DFT results

formula, symmetry, case, expt., method, result
B2 VRu, -, "Cu_{V}, 12.5% Cu", -, r2SCAN, lattice constant a 2.979 Å; average nearest-neighbor distance at the 8-coordinate dopant site 2.594 Å; change in average atomic volume -0.772 %
K2SiP2, Ibam, -, "a = 6.867 Å (quoted from Eisenmann and Somer, on the paper's own axes)", r2SCAN, lattice constant a 6.868 Å; b 12.98 Å; cell length c 6.092 Å; crystallographic density D_x 2.058 g cm⁻³; ⟨d_NN⟩ 2.696 Å; average distance from P to its 2 nearest neighbors 2.268 Å
Ni3CuAl4, Im-3m, "Cd substituting for Al, 1 in 16", -, r2SCAN, lattice constant a 5.797 Å; average nearest-neighbor distance at the 8-coordinate dopant site 2.603 Å; change in average atomic volume 1.597 %
TiPtS4, P-3m1, -, -, rev-vdW-DF2, lattice constant a 3.491 Å; cell length c 10.74 Å